{"compound": "rhombohedral SnCu2Au3", "space_group": "R32", "method": "hybrid DFT (HSE06)", "lowest ω_opt(Γ) (< 0 if imaginary) [1/cm]": 12.01}
{"compound": "orthorhombic ordered Zn0.25Hg0.75Se0.5Te0.5", "space_group": "Cmm2", "method": "PET-OMAD-S (machine-learned potential)", "remark": "without LO-TO splitting", "highest phonon wavenumber at q = 0 (without LO–TO splitting) [1/cm]": 195}
{"compound": "monoclinic HgSnMgPbTe4", "space_group": "P2/m", "method": "DFT-PBEsol", "N(E) within ~0.4 eV of EF [states/eV per atom]": 0.310, "GH [GPa]": 17.79, "Young's modulus (Voigt–Reuss–Hill average) [GPa]": 47.47, "maximum zone-centre vibrational frequency of the computational cell [1/cm]": 184.7, "νH": 0.334, "polycrystalline longitudinal sound velocity [km s⁻¹]": 3.092}
{"compound": "tetragonal CuAg2PS4", "space_group": "I-4", "method": "SCAN+rVV10", "directionally averaged hole effective mass (harmonic mean) [m₀]": 0.860}
{"compound": "NaAg4Cl5", "space_group": "I4/mmm", "method": "AM05", "calculated band gap [eV]": 1.0}
{"compound": "rhombohedral CoO", "space_group": "R3m", "method": "DFT (r2SCAN)", "V/N [Å³/atom]": 11, "experiment": "CoO (Fm-3m): volume = 9.71 Å³/atom (diffraction)"}
{"compound": "tetragonal Sn3V", "space_group": "I4/mmm", "method": "PBEsol+SOC", "remark": "doubtful: differences from other cells or methods may come from unequal k-meshes, smearings or other settings", "maximum local spin moment [Bohr magnetons]": 2.503}
{"compound": "rhombohedral BiInK2Cl6", "space_group": "R3", "system": "+2.25% shear strain between [11-20] and [0001]", "method": "hybrid DFT (HSE06)", "calculated minimum direct band gap [eV]": 3.081}
{"compound": "orthorhombic ordered Sr0.5Ca0.5I2", "space_group": "Cmmm", "method": "DFT (r2SCAN)", "static dielectric constant ε0": 7}
{"compound": "tetragonal Al2Ir3Sc", "space_group": "P4/mmm", "method": "DFT-PBEsol", "remark": "without LO-TO splitting", "highest phonon wavenumber at q = 0 (without LO–TO splitting) [1/cm]": 414}
{"compound": "tetragonal ordered CdS0.25Se0.25Te0.5", "space_group": "P-42m", "method": "PET-MAD-S 1.6 (machine-learned potential)", "remark": "without LO-TO splitting", "highest phonon wavenumber at q = 0 (without LO–TO splitting) [1/cm]": 234}
{"compound": "rhombohedral AgBa2P", "space_group": "R-3m", "method": "PET-OMat-S+D3(BJ) (machine-learned potential)", "formation energy per atom [eV atom⁻¹]": -0.6}
{"compound": "rhombohedral ordered Ga0.8Al0.2P0.4Sb0.6", "space_group": "R3m", "method": "DFT (r2SCAN)", "V/N [Å³/atom]": 25}
{"compound": "rhombohedral GaYH6", "space_group": "R-3m", "method": "PET-OMAD-S (machine-learned potential)", "V/N [Å³/atom]": 8}
{"compound": "tetragonal ordered Cs0.5Rb1.5S", "space_group": "P-4m2", "method": "SevenNet-l3i5+D3(BJ) (machine-learned potential)", "remark": "without LO-TO splitting", "highest phonon wavenumber at q = 0 (without LO–TO splitting) [1/cm]": 169}
{"compound": "orthorhombic ordered Ga0.75Al0.25N", "space_group": "Amm2", "system": "+3% uniaxial strain along [001]", "method": "DFT (r2SCAN)", "lattice parameter a [angstrom]": 3.131, "lattice constant b [angstrom]": 6.262, "unit-cell parameter c [angstrom]": 9.203, "ρ [g/cm^3]": 5.377, "mean NN distance [angstrom]": 1.924, "shortest Al–neighbor distance in the first coordination shell [angstrom]": 1.901}
{"compound": "InAl3N2P2", "space_group": "P3m1", "method": "hybrid DFT (HSE06)", "calculated minimum direct band gap [eV]": 0.393, "directionally averaged hole effective mass (harmonic mean) [m₀]": 0.389, "GH [GPa]": 56.46, "Young's modulus (Voigt–Reuss–Hill average) [GPa]": 145.9, "second-order elastic constant C11 [GPa]": 188.7, "second-order elastic constant C12 [GPa]": 78.75}
{"compound": "monoclinic PbNa2GeSe4", "space_group": "Cm", "system": "+2.25% biaxial strain in the (010) plane, other dimensions held", "method": "LC-ωPBE", "calculated band gap [eV]": 6.9}
{"compound": "tetragonal ordered IrIn0.5Ga0.5", "space_group": "P4/mmm", "method": "mBEEF", "formation energy per atom [eV atom⁻¹]": -0.3}
{"compound": "monoclinic InCu2", "space_group": "C2/c", "system": "+1.2% biaxial strain in the (010) plane", "method": "DFT (r2SCAN)", "N(E) within ~0.2 eV of EF [states/eV per atom]": 0.269, "E_strain [meV per atom]": 2.183, "direction-averaged in-plane stress σip (positive for tension) [GPa]": 1.760}
{"compound": "CaSn2", "space_group": "P-3m1", "method": "DFT-PBEsol", "formation energy per atom [eV atom⁻¹]": -0.5}
{"compound": "rhombohedral ordered Mg0.25Cd0.75Se", "space_group": "R3m", "method": "DFT-PBEsol", "remark": "doubtful", "static dielectric constant ε0": 10}
{"compound": "rhombohedral Zn3Ir2", "space_group": "R-3m", "method": "vdW-DF-C09", "V/N [Å³/atom]": 14}
{"compound": "orthorhombic CuPtBa2Sb2", "space_group": "Amm2", "method": "vdW-DF2", "V/N [Å³/atom]": 33}